Simulation summary

In the lab, FeSb2S4 (Pnma) shows a = 11.401, b = 3.758, c = 14.148 Å (diffraction, on the paper's own axes). In the lab, FeSb2S4 (berthierite, Pnma) at ambient pressure shows a density of 4.64 g/cm³. When orthorhombic FeSb2S4 (space group #62) (under 9 GPa) is calculated with GGA-PBEsol (remark: doubtful), the length of lattice vector a is 10.53 Å, the cell length b is 3.542 Å, the lattice constant c is 12.76 Å, the volumetric mass density is 5.970 g/cm3, the average nearest-neighbor distance ⟨dNN⟩ is 2.296 Å and the shortest Fe–neighbor distance in the first coordination shell is 2.142 Å.